How well do first-principles methods describe BaAuAs (P63/mmc)?

Lattice constant a: calculated: r2SCAN 4.571 Å; PBEsol 4.529 Å | lab: 4.535 Å (diffraction)
Lattice constant c: calculated: PBEsol 9.005 Å; r2SCAN 9.126 Å | lab: 9.027 Å (diffraction)